First-principles data

Cr8NiCu3S16 (R3m, no. 160) was studied in r2SCAN meta-GGA, where its bulk modulus B equals 94 GPa. TaCsTe3 (P6_3/mmc, no. 194) was studied in r²SCAN+rVV10, where its bulk modulus B equals 22 GPa. Tl3PmSe3 (P21/m) was studied in r²SCAN+rVV10, where its heat of formation equals -1.08 eV atom⁻¹. TiHf2N2(010) (C2/m, no. 12) was studied in r2SCAN meta-GGA, where its surface energy equals 1.77 J/m^2. potassium iodide (Fm-3m, no. 225) was studied in HSE06 hybrid DFT, where its computed band gap equals 5.03 eV. When it is measured, the band gap is 6.2 eV (B1 (NaCl-type)). In2PbK2O6 (Cmcm, no. 63) was studied in r2SCAN meta-GGA, where its calculated density equals 5.74 g/cc, its decomposition energy ΔEd (compound minus competing phases) equals -10 meV atom⁻¹ and its cohesive energy of the solid equals 4.02 eV atom⁻¹. The (103) surface of Hf2Ga (I4/mcm) was studied in r2SCAN meta-GGA, where its E_vac − EF equals 3.75 eV. Within r2SCAN meta-GGA, O'3-sodium nickel oxide is found to have a computed band gap volume deformation potential of 1.33 eV, a band gap pressure coefficient of -10.5 meV per GPa, a computed derivative of the smallest direct bandgap with respect to ln V of 1.29 eV and a relative change in magnetic moments Δm/m at ΔV/V = +1% of 0.23 %. Within r2SCAN meta-GGA, Ga3Zn3Hf (P4/mmm, no. 123) is found to have a magnetization M of 0.00 μ_B/atom. In4GeSb2Te (I-42m, no. 121) was studied in DFT (PBEsol), where its bulk modulus B equals 42 GPa. Within r2SCAN meta-GGA, hexagonal copper(II) selenide is found to have a mean atomic volume of 19.9 Å3/atom. Measurements on it find a volume of 19.31 Å³/atom (diffraction). Within r2SCAN meta-GGA, Sn7Ir3 (Im-3m, no. 229) is found to have a bulk modulus B of 129 GPa. HgAl2S4 (Fd-3m) was studied in HSE06 hybrid DFT, where its computed minimum vertical gap between the valence and conduction bands equals 2.37 eV. Within HSE06 hybrid DFT, V3HfO9 (Ama2, no. 40) is found to have a mean atomic volume of 19.1 Å3/atom. D03 triiron aluminide was studied in OFR2, where its magnetization M equals 1.52 μ_B/atom. As measured, Fe3Al (Fm-3m) has a saturation moment per atom of 1.3 μB. HgAg2SiS4 (I-42m, no. 121) was studied in r2SCAN meta-GGA, where its magnetization M equals 0.00 μ_B/atom. Within r2SCAN meta-GGA, stannite copper cadmium tin selenide is found to have a heat of formation of -0.45 eV atom⁻¹. Within r²SCAN+DMFT at 600 K with a fixed double counting, paramagnetic, Al8Fe4Dy (I4/mmm, no. 139) (double counting: fixed, kelvin: 600) (remark: 4f levels left out) is found to have a PM-state E_gap (DMFT) of 0.0 eV. Within r²SCAN+rVV10, CdBe4Te5 (I-4m2) is found to have a calculated density of 5.31 g/cc, a decomposition energy ΔEd (compound minus competing phases) of 34 meV atom⁻¹ and a cohesive energy of the solid of 3.38 eV atom⁻¹. Within DFT (PBEsol), GaCo4Fe3 (P4/mmm, no. 123) is found to have a rigidity modulus of 102 GPa and a modulus of elasticity in tension of 264 GPa. In6Ni4Ca (I-42m, no. 121) was studied in derived from VASP (r²SCAN) and from the RPA on formation and cohesion (on r²SCAN's orbitals), where its discrepancy in energy of formation between the random-phase approximation and the exchange-correlation functional equals 0.032 eV atom⁻¹. Within r2SCAN meta-GGA, CaBaSi (Pnma, no. 62) is found to have a calculated density of 3.44 g/cc, a decomposition energy ΔEd (compound minus competing phases) of -39 meV atom⁻¹ and a cohesive energy of the solid of 3.46 eV atom⁻¹. Within a learned potential, harmonic, on a structure that the potential relaxed and DFT didn't, ZnCd2Se3 (Cmc2_1, no. 36) is found to have a lowest Γ-point optical phonon frequency from a machine-learned potential (negative if imaginary) of 39 cm^-1, an ω_max(Γ) (MLIP, no LO-TO splitting) of 219 cm^-1, a MLIP-predicted frequency of the softest cell-doubling mode (negative for an unstable mode) of 32 cm^-1, a largest imaginary phonon frequency from a machine-learning potential (given as negative, 0 if none) of 0 cm^-1, a phonon ω_max (MLIP) of 237 cm^-1 and a mean phonon frequency ⟨ω⟩ (MLIP) of 138 cm^-1. Within r²SCAN+U, MgMo2O4 (Fd-3m) is found to have a rigidity modulus of 43 GPa and a modulus of elasticity in tension of 118 GPa.